First-principles data

- Sr3TiAl2O9 in P-3m1, trigonal, +1% isotropic strain within the (0001) plane: HSE06 volume 11 Å³/atom
- Cu2ZnSiS4 in Pmn21: PET-OMAD-S (machine-learned potential) volume 18 Å³/atom; vs experiment: volume 18.26 Å³/atom (296 K, diffraction)
- WRu2Ni in P4/mmm, +1% uniaxial strain along [001]: r²SCAN volume 13 Å³/atom
- SrSnSe2 in Cm, monoclinic: r²SCAN volume 30 Å³/atom
- RbBaHgSb in F-43m, cubic: PET-MAD-S 1.6+D3(BJ) (machine-learned potential) volume 37 Å³/atom
- ScZrRhCu in F-43m, cubic, 12 GPa: PBEsol volume 16 Å³/atom
- Bi2Sb2SSeTe4 in Cm, -1% uniaxial strain along [001]: r²SCAN+D3(BJ) volume 31 Å³/atom
- fcc Ir in Fm-3m, cubic, +1.6% uniaxial strain parallel to [110]: MEAM (force field) volume 14 Å³/atom; vs experiment: unstrained Ir (Fm-3m): volume 14.15 Å³/atom (diffraction)
- VOs in Pm-3m, cubic: MS-B86bl volume 13 Å³/atom
- Sn6STe5 in P-3m1, at 2 GPa: r²SCAN volume 30 Å³/atom
- TiIr in Cmmm, orthorhombic, +0.75% isotropic strain within the (001) plane: vdW-DF-C09 volume 15 Å³/atom; vs experiment: unstrained TiIr (P4/mmm): volume 15.21 Å³/atom (diffraction)
- IrSnSe4 in C2/m, monoclinic: rVV10 volume 24 Å³/atom